Calculated properties

compound	space group	case	method	remark	average volume per atom [Å³/atom]	experimental value
TaNb2Mo3	Cmmm, No. 65	-	mBEEF	-	16	-
Co2InGe2	P-3m1, No. 164	-	HSEsol	-	14	-
BaGd2O3	C2/m, No. 12	-	r²SCAN	-	16	-
Zn4N2BrI	R-3m	-	BEEF-vdW	-	17	-
Sc4AlGa3	Cm	at 20 GPa	PET-OMAD-S (machine-learned potential)	-	16	-
RuTiAl	I4mm, No. 107	-	PBEsol	doubtful: it relaxed to a cell whose proportions differ from the given one's by over 8%	14	-
Cu2AlBS4	I-4, No. 82	(001) in-plane biaxial strain of +0.8%	HSE06	-	16	-
WSTe	R3m, No. 160	at 2 GPa	LDA	-	20	-
SnGe2SiO8	Immm, No. 71	-	r²SCAN	-	10	-
SrAg5	F-43m, No. 216	-	vdW-DF-cx	-	20	SrAg5 (P6/mmm): volume = 21.29 Å³/atom (diffraction)
vacancy-ordered double perovskite rubidium hexabromotellurate	-	-	PBEsol	-	34	-
Pd6Pt2Ag	Immm, No. 71	-	SevenNet-l3i5 (machine-learned potential)	-	16	-
CaLi2SiSTe3	Cm	-	AM05	-	26	-
FrCsAt2	P4/mmm	-1.6% biaxial strain in the (001) plane	optB86b-vdW	-	50	-
Sc8In2AlGa	Imm2, No. 44	-	PET-MAD-S 1.6 (machine-learned potential)	-	22	-
Ag2TlBiCl6	R3, No. 146	-	MACE-MPA-0 (machine-learned potential)	-	30	-
Y2Pt6B	Fm-3m	-	PBEsol	-	16	-
Al2SeSBr2	P-1, No. 2	-	HSE06+D3	-	29	-
MgMoTeO6 (magnesium telluromolybdate)	P312, No. 149	-	HSEsol	-	12	MgMoTeO6 (P21212): volume = 13.12 Å³/atom (296 K, diffraction)
Na2TlInBr4	P2/m, No. 10	under uniaxial strain of -3% in the [100] direction	MACE-MPA-0 (machine-learned potential)	-	33	-
Fe2Al3Ga	C2, No. 5	-	PBEsol	-	13	-
BaAuP	P63/mmc, No. 194	-	PET-MAD-S 1.6 (machine-learned potential)	-	26	-
Cs2Ga2Bi2O	C2/m	-	r²SCAN+rVV10	-	31	-
Y3CuO6	P2/m, No. 10	-	MS-PBEl	-	13	-